First-principles data

1. rock-salt LaSe, (001) surface, 18.3-Å-thick slab: DFT (PBE) work function 2.4 eV
2. TaNbAsP [Imm2, orthorhombic], (010) surface, 5.1-Å-thick slab: DFT (r2SCAN) work function 4.5 eV
3. NbReSi [P-62m], (10-10) surface, 17.9 Å film: DFT (PBE) work function 4.4 eV
4. ruthenium iridium oxide RuIrO$_4$ [Cmmm, orthorhombic], (010) surface, 12.6-Å-thick slab: DFT (r2SCAN) work function 6.1 eV
5. TaMoS4, sheet: DFT (PBE) work function 5.9 eV
6. W6C5 [C2/m], (010) surface, 9.1 Å film: DFT (PBEsol) work function 4.8 eV
7. intermetallic BaAl$_4$ [I4/mmm, tetragonal], (100) surface, 11.4-Å-thick slab: DFT (r2SCAN) work function 3.5 eV
8. HfGa2 [I41/amd], (001) surface, 6.3 Å film: vdW-DF-C09 work function 4.0 eV
9. NaCrSSe [R3m, rhombohedral], (11$\bar{2}$0) surface, 5.5-Å-thick slab: DFT (PBE) work function 4.1 eV
10. intermetallic MnCo [P$\bar{6}$m2, hexagonal], (11$\bar{2}$0) surface, 6.1-Å-thick slab: DFT (LDA) (remark: doubtful) work function 4.1 eV
11. Lu [P63/mmc], (0001) surface, 16.4 Å film: DFT (PBE) work function 3.4 eV [measured: Lu (P63/mmc): work function = 3.3 eV (experimental value quoted from Michaelson's 1977 compilation)]
12. tantalum platinum sulfide TaPtS$_4$, two-dimensional (2D) nanosheet: DFT (PBEsol) work function 5.2 eV